Calculated properties

GW (G0W0@HSE06) predicts that TiFeCoGa (F-43m) has a calculated least direct gap of 0.62 eV, a quasiparticle weight at valence top of 0.75 and a quasiparticle weight at conduction bottom of 0.69.
G0W0@r2SCAN predicts that Ag2WO4 (Pnn2) (r2SCAN-optimized structure) has a calculated least direct gap of 3.28 eV. When Ag2WO4 (Pnn2) is measured, the optical gap is 3.22 eV (at an unstated temperature, on a commercial sample).